{"formula": "RuCo", "sg": "C2/m", "case": "+2.25% uniaxial strain along [010], other dimensions held", "xc": "DFT (PBE)", "net magnetic moment μ [μB/atom]": 0.55}
{"formula": "BaNi2B2O6", "sg": "I4/mcm", "xc": "PBE+U", "net magnetic moment μ [μB/atom]": 0.00}
{"formula": "CaMnBiBr (calcium manganese bismuth bromide)", "sg": "Pmm2", "xc": "DFT (LDA)", "remark": "not the ground state", "net magnetic moment μ [μB/atom]": 1.23}
{"formula": "Fe-Co-Pt compound Fe₅Co₃Pt₂", "sg": "P4/mmm", "xc": "DFT (LDA)", "net magnetic moment μ [μB/atom]": 1.91}
{"formula": "VCo2Ge", "sg": "Fm-3m", "case": "at 4 GPa", "xc": "DFT (r2SCAN)", "net magnetic moment μ [μB/atom]": 0.75}
{"formula": "Co-Pt-Al compound Co₂Pt₃Al₅", "sg": "Cmmm", "xc": "DFT (PBE)", "net magnetic moment μ [μB/atom]": 0.16}
{"formula": "Mn-Co-Ni compound MnCo₄Ni₃", "sg": "P4̄m2", "xc": "DFT (PBE)", "net magnetic moment μ [μB/atom]": 1.42}
{"formula": "Mn-Fe-Ni compound MnFeNi₆", "sg": "P4/mmm", "case": "-1% (001) biaxial strain", "xc": "DFT (PBEsol)", "net magnetic moment μ [μB/atom]": 1.19}
{"formula": "MnNi2V2O8", "sg": "Cmce", "xc": "PBE+U", "net magnetic moment μ [μB/atom]": 0.69}
{"formula": "Ti-Cu-Al compound Ti₂CuAl", "sg": "P4/mmm", "xc": "DFT (PBE)", "net magnetic moment μ [μB/atom]": 0.27}
{"formula": "Co-Fe compound CoFe₃", "sg": "P4/mmm", "xc": "DFT (PBE)", "net magnetic moment μ [μB/atom]": 2.35, "expt.": "Fe0.75Co0.25 (alloy, Im-3m): saturation moment per atom = 2.45 μB (magnetization)"}
{"formula": "Co-Ag-Sn compound Co₃Ag₃Sn₂", "sg": "Pmm2", "xc": "SCAN", "net magnetic moment μ [μB/atom]": 0.68}
{"formula": "Ti-Ag compound TiAg₃", "sg": "Pm3̄m", "xc": "DFT (PBE)", "net magnetic moment μ [μB/atom]": 0.54}
{"formula": "TiV2NbO8", "sg": "Cmm2", "case": "+2.25% shear strain between [001] and [100]", "xc": "DFT (PBEsol)", "net magnetic moment μ [μB/atom]": 0.25}
{"formula": "iron(II) bromide", "case": "nanosheet, at the lattice parameters of FeCl₂", "xc": "WC", "net magnetic moment μ [μB/atom]": 1.33}
{"formula": "dicobalt silicide", "sg": "P6₃/mmc", "case": "at the lattice parameters of Pd₂Si", "xc": "DFT (PBEsol)", "net magnetic moment μ [μB/atom]": 0.59}